Calculated properties

Ni2Nb8O15 (space group C2/c) by r²SCAN -> net magnetic moment μ 0.0 μ_B/atom
tricadmium silicate (space group No. 129), (110) face by r²SCAN -> specific surface energy 1.1 J/m^2
Mn4Sm3SrO12 (space group No. 6) by r²SCAN -> B0 186 GPa
Al6Ge5 (space group No. 167) by HSE06 -> calculated smallest direct band-gap energy Eg,dir 1.13 eV
ordered MnSb0.75As0.25 (space group No. 187) by r²SCAN -> G-modulus 33 GPa, modulus of elasticity in tension 81 GPa
K2NaH2IO6·4H2O (space group P-1) by diffusion Monte Carlo on cohesion (with LDA's fixed nodes, against r²SCAN) -> cohesive energy correction ΔE_coh from diffusion quantum Monte Carlo -0.02 eV atom⁻¹
ZrPbO4 (space group No. 13) by r²SCAN -> cell volume per atom 13 Å^3/atom
monoclinic tricobalt tetraselenide, double counting: fixed, bands: pbesol, kelvin: 600 by PBEsol+DMFT at 600 K with a fixed double counting, paramagnetic -> charge gap of the paramagnetic DMFT solution 0.0 eV, m*/m_DFT from DMFT 1.89, γ per formula unit (DMFT) 23.4 mJ/(mol K²), maximum persistent local magnetic moment along one axis in the paramagnetic state (DMFT) 0.85 μB, maximum DMFT instantaneous local moment √⟨m_z²⟩ 1.59 μB
NbCoLaCaO6 (space group No. 4) by HSE06 -> calculated smallest direct band-gap energy Eg,dir 3.96 eV
Pd2S3 (space group No. 59), (001) face by r²SCAN+rVV10 -> ionization energy 5.1 eV
Hf9W4As (space group P63/mmc) by r²SCAN -> formation energy per atom -0.3 eV atom⁻¹
FeSi2 (space group Cmce), (101) surface, no spin by r²SCAN -> specific surface energy 1.9 J/m^2
orthorhombic sodium borohydride, (110) face by r²SCAN -> specific surface energy 0.2 J/m^2
InRu3V2 (space group No. 123) by r²SCAN (remark: the magnetic order is undecided) -> net magnetic moment μ 0.1 μ_B/atom
rock salt scandium nitride (space group No. 225) by r²SCAN -> B0 213 GPa; vs measured: bulk modulus 221 GPa (powder, synchrotron XRD in a diamond anvil cell to 53.9 GPa)
TiLi4S4 (space group No. 121) by r²SCAN -> G-modulus 15 GPa, modulus of elasticity in tension 38 GPa